Calculated properties

When Cu2CrO2 (copper chromium oxide) [P-3m1] is calculated with PBEsol+U (remark: not the ground state), the magnetization M is 0.55 Bohr magnetons per atom. When Ba4BiCl5 (barium bismuth chloride) [Immm] is calculated with vdW-DF-C09, the hole effective mass (harmonic mean over directions) is 0.454 mₑ. We ran DFT (PBEsol) on SnGeSTe [Cm] and found that its a-axis length is 7.265 Å, its lattice constant b is 4.117 Å, its c is 13.61 Å, its density is 5.832 g/cm3, its mean distance to the closest neighbouring atom is 2.712 Å and its angle between the a and c axes of the conventional cell is 100.8 °. We ran r2SCAN meta-GGA on NaLiAg2HfS4 [P-42m] (+1% biaxial strain in the (001) plane) and found that its out-of-plane strain ε_⊥ for the (001) orientation is -0.581 %. We ran DFT (PBEsol) on ZrPtGe2 (zirconium platinum germanide) [P4/nmm] and found that its softest optical mode frequency at q = 0 (negative if unstable) is 77.99 cm^-1, its basal-plane resistivity due to electron-phonon scattering at 300 K is 26.28 μΩ·cm, its phonon-limited electrical resistivity ρ_c at 300 K is 44.97 μΩ·cm, its EPC constant λ is 0.568 and its electron mean free path λ (300 K) is 5.213 nm. We ran r2SCAN meta-GGA on Sc4P3S [Cmmm] (remark: without LO-TO splitting) and found that its highest optical phonon frequency at Γ is 350 cm^-1. We ran r2SCAN meta-GGA on NaAuF4 [I4/mcm] and found that its average volume per atom is 13.7 Å^3/atom. In the lab, it shows a volume of 13.90 Å³/atom (diffraction). We ran HSE06 hybrid DFT on Hf2CN4 [P-3m1] (+2% uniaxial strain along [0001]) and found that its a-axis length is 3.485 Å, its c is 8.158 Å, its density is 8.225 g/cm3, its mean distance to the closest neighbouring atom is 1.708 Å, its shortest bond length from C to its first coordination sphere is 1.226 Å and its largest C–ligand distance in the first coordination shell is 1.226 Å. We ran GFN1-xTB (tight binding) on In3P2As [C222] and found that its incompressibility is 62 GPa. When YMg5 [P6/mmm] is calculated with DFT (PBEsol), the average volume per atom is 24.6 Å^3/atom. When intermetallic WCu3Al4 [Cmmm] is calculated with HSE06 hybrid DFT, the E_f is -0.14 eV per atom. When AlSb [F-43m] is calculated with r2SCAN meta-GGA, the density is 4.191 g/cm3, the mean distance to the closest neighbouring atom is 2.675 Å, the a-axis length is 6.177 Å and the average distance from Al to its 4 nearest neighbors is 2.675 Å. In the lab, AlSb (F-43m) shows a density of 4.26 g/cm³ (300 K) and a = 6.136 Å (zincblende, 298 K). We ran HSE06 hybrid DFT on Ba2MgCl6 (barium magnesium chloride) [P-62m] and found that its softest optical mode frequency at q = 0 (negative if unstable) is -45.57 cm^-1. We ran DFT-LDA on Si4S7O [P1] (on the lattice of Ge4S7O) and found that its calculated band gap is 2.41 eV. When half-Heusler TiPtGe is calculated with r2SCAN meta-GGA, the longitudinal sound speed in the polycrystalline material is 5.091 km/s, the shear sound speed (polycrystalline) is 2.604 km/s and the θ_D from the mean sound velocity is 334.1 K. We ran OFR2 on ScAuAg [I4mm] (-1% uniaxial strain along [110]) and found that its calculated band gap is 0.00 eV.